Calculated properties

Formula	Symmetry	Theory	Calculated band gap [eV]	experimental value
IrTeBr	F-43m, #216	HSE06	1.66	-
Cs2PdI5	P4/mmm, #123	r2SCAN	0.00	-
KCdHfF7	Cmcm, #63	HSE06	7.46	-
CrIBr2	C2/m, #12	r2SCAN+rVV10	1.58	-
NbBe2H9	P422	HSE06	0.00	-
RbNa(BF4)2	P-3, #147	r2SCAN	8.85	-
SiH3Br	Cmc21, #36	HSE06	5.99	-
Sr4As4O5Se5	C2	HSE06	2.57	-
CsRh2Sb2	I4/mmm, #139	r2SCAN	0.00	-
Li3AlSiO5	P21	HSE06	6.87	-
tetragonal PbSnF4	-	DD-r2SCANH with spin-orbit coupling	5.22	PbSnF4 (fluorite, Fm-3m): band gap 3.5 eV (quenched to room temperature)
chalcopyrite MgSiAs2	-	HSE06	1.80	band gap 1.83 eV
RbVCl3	P63/mmc, #194	HSE06	4.39	-
La5C2I9	P-1, #2	HSE06	0.84	-
zavaritskite (BiOF)	-	DD-r2SCANH with spin-orbit coupling	4.90	band gap 3.64 eV
Fe3UO6	R-3, #148	HSE06	0.87	-
KPb2Ta3O10	P1, #1	r2SCAN	2.74	-
TaAl2	P63/mmc, #194	r2SCAN	0.00	-
AgCuBr2	P-42m	HSE06	2.00	-
NaCrO2	R3m, #160	r2SCAN+U	3.36	-
BaWO4	I-42m, #121	HSE06	6.40	-
BiSb3O8	C2	HSE06	3.87	-
Ba2CrMoO6	P63mc, #186	r2SCAN	0.09	-
Ag2La2MgTe5	R3m, #160	HSE06	1.65	-
Li5TiN3	Imm2	HSE06	3.78	-
KNi5As3	Cmcm	r2SCAN	0.00	-
CuGaSe2	Pmc21, #26	HSE06	1.08	CuGaSe2 (chalcopyrite, I-42d): band gap 1.63 eV (298 K)
RaIBr	Pnma, #62	HSE06	4.69	-
Rb5Pb6O9	C2/m, #12	r2SCAN	0.00	-
Mn3Cl2	R-3m, #166	r2SCAN+rVV10	0.00	-
K4PdSe5	Pmma, #51	HSE06	1.45	-
KAcSiS4	P21/m, #11	HSEsol	3.69	-